| crystal | symmetry | system | experiment | functional | remark | result |
|---|---|---|---|---|---|---|
| Li2PBiO6 | R3 | - | - | mBJ | doubtful | hole mass (harmonic mean over directions) 3.785 m_e |
| KBiO2 | R-3m | - | - | r²SCAN | - | hole mass (harmonic mean over directions) 2.057 m_e |
| GeSiN2O | P21 | +1.2% (001) biaxial strain | - | LDA | doubtful | hole mass (harmonic mean over directions) 4.828 m_e |
| HfZr2TiO8 | Pm | - | - | PBE | - | hole mass (harmonic mean over directions) 2.990 m_e |
| In5Al2N7 | R-3m | - | - | RPBE | doubtful | hole mass (harmonic mean over directions) 0.758 m_e |
| Bi4Te3Se3 | - | isolated sheet, under an in-plane biaxial strain of +0.75% | - | RPBE | - | hole mass (harmonic mean over directions) 1.076 m_e |
| monoclinic NiP2 | - | +1.6% biaxial strain in (100), no Poisson relaxation | - | LDA | doubtful: the k-points may have missed a band edge, or a crossing of bands | hole mass (harmonic mean over directions) 0.268 m_e |
| Sc2InN3 | P-3m1 | -1% uniaxial deformation along [0001] | - | LDA | doubtful | hole mass (harmonic mean over directions) 0.388 m_e |
| AlB3N4 | P-4m2 | -1.5% biaxial strain in the (110) plane | - | LDA | - | hole mass (harmonic mean over directions) 0.854 m_e; energy relative to the unstrained cell 6.822 meV/atom; mean in-plane stress, positive in tension -10.65 GPa |
| WMo3S4Te4 | Pm | - | - | LDA | - | hole mass (harmonic mean over directions) 1.224 m_e |
| ScPbSe2I | I-4m2 | - | - | LDA | - | hole mass (harmonic mean over directions) 2.252 m_e |
| Sr2MoWO8 | I-4 | - | - | PBE | - | hole mass (harmonic mean over directions) 2.704 m_e |
| K4P3Br3 | Cm | - | - | PBE | doubtful | hole mass (harmonic mean over directions) 3.903 m_e |
| Cu4In3AlO8 | C2/m | +1.5% biaxial strain in (001), no Poisson relaxation | - | vdW-DF-cx | doubtful | hole mass (harmonic mean over directions) 4.044 m_e |
| gamma-InSe | - | - | hole mass 0.73 m_e (3-layer polytype, in the basal plane, photoluminescence of acceptor levels) | GLLB-SC | - | hole mass (harmonic mean over directions) 0.178 m_e |
| GaAl3O6 | R-3 | +1% uniaxial deformation along [11-20] | - | PBEsol | doubtful | hole mass (harmonic mean over directions) 1.912 m_e |
| In3AlP2As2 | Cm | -1% (001) biaxial strain | - | PBEsol | - | hole mass (harmonic mean over directions) 0.113 m_e; energy relative to the unstrained cell 1.737 meV/atom; mean in-plane stress, positive in tension -1.093 GPa |
| Sc5BN6 | R32 | - | - | PBEsol | - | hole mass (harmonic mean over directions) 0.663 m_e |
| Al2GaP3 | Imm2 | - | - | PBEsol | - | hole mass (harmonic mean over directions) 0.299 m_e |
| Ba3Ti2O7 | Fmm2 | +2% biaxial strain in (001), no Poisson relaxation | - | PBE | doubtful | hole mass (harmonic mean over directions) 1.450 m_e |
| Zr3HfO8 | I-42m | constrained to the Zr3GeO8 lattice | - | PBE | doubtful | hole mass (harmonic mean over directions) 1.253 m_e |
| AlGaP2 | P3m1 | +1% biaxial strain in the (0001) plane | - | PBE+D4 | - | hole mass (harmonic mean over directions) 0.336 m_e |
| H2SeO4 | P212121 | +0.5% uniaxial strain along [010] | - | r2SCAN+rVV10 | doubtful | hole mass (harmonic mean over directions) 4.406 m_e |
| SnSiC2 | P-4m2 | +1.6% uniaxial deformation along [100] | - | WC | - | hole mass (harmonic mean over directions) 0.360 m_e |
| Sn3SiO8 | Cmmm | - | - | PBE+D3(BJ) | - | hole mass (harmonic mean over directions) 1.727 m_e |
| KBiZr2O6 | Fm-3m | - | - | LDA | doubtful | hole mass (harmonic mean over directions) 1.519 m_e |
| wurtzite GaP | P63mc | -1% (0001) biaxial strain | unstrained GaP (sphalerite, F-43m): hole mass 0.67 m_e | PBE+D4 | - | hole mass (harmonic mean over directions) 0.273 m_e; energy relative to the unstrained cell 2.781 meV/atom; mean in-plane stress, positive in tension -2.107 GPa |
| MgZnSi2O6 | Cm | - | - | PBEsol | doubtful | hole mass (harmonic mean over directions) 2.056 m_e |
| GeSiS4 | I-4 | - | - | mBJ | - | hole mass (harmonic mean over directions) 1.642 m_e |
| Ga3AlP3As | Cm | +1.5% (001) biaxial strain | - | r²SCAN | - | hole mass (harmonic mean over directions) 0.225 m_e |
| Sc2TaNbO8 | P2 | - | - | PBEsol | doubtful | hole mass (harmonic mean over directions) 2.667 m_e |
| Al4P3As | R3m | -0.5% uniaxial deformation along [11-20] | - | WC | - | hole mass (harmonic mean over directions) 0.383 m_e |